DFT results

orthorhombic SrIn2O4 (strontium indium oxide) (Ama2, No. 40) / DFT-HSE06 / theoretical band gap: 2.81 eV; vs experiment: SrIn2O4 (tunnel structure, Pnma): band gap 3.6 eV
hexagonal ordered In0.25Al0.75S (P63mc, No. 186) / DFT (LDA) / theoretical band gap: 1.35 eV
rhombohedral Ba2LaRuO6 (R-3, No. 148), -0.8% uniaxial strain along [1-100] / DFT-r2SCAN / largest spin moment on one atom: 2.099 μB / energy relative to the unstrained cell: -0.048 meV/atom / uniaxial stress, positive in tension: -0.103 GPa; vs experiment: unstrained Ba2LaRuO6 (P-1): ordered moment 1.96 μB (powder, for Ru, neutron diffraction)
Ba3SrPb2O6 (P-3m1) / DFT-HSE06 / density: 6.787 g/cm³ / mean distance to the nearest neighbour: 2.319 Å / lattice constant a: 6.382 Å / lattice constant c: 7.004 Å / mean distance from the Pb site to its 3 nearest neighbours: 2.136 Å
tetragonal TaMnPd6 (P4/mmm, No. 123), at 10 GPa / DFT-PBEsol / lattice constant a: 3.833 Å / lattice constant c: 7.646 Å / density: 12.92 g/cm³ / mean distance to the nearest neighbour: 2.701 Å / shortest distance from Mn to its first shell of neighbours: 2.710 Å / longest distance from Mn to its first shell of neighbours: 2.715 Å
orthorhombic ordered Cd0.25Hg0.25Zn0.5S (Fmm2, No. 42) / DFT-HSE06 / theoretical band gap: 2.05 eV
cubic LaAu5 (F-43m, No. 216) / vdW-DF-cx / density of states within about 0.2 eV of the Fermi level: 0.508 states/eV per atom
tetragonal WOBr4 (tungsten(VI) oxytetrabromide) (I4, No. 79), -1.5% biaxial strain in the (001) plane / DFT (LDA) / theoretical smallest direct gap: 0.975 eV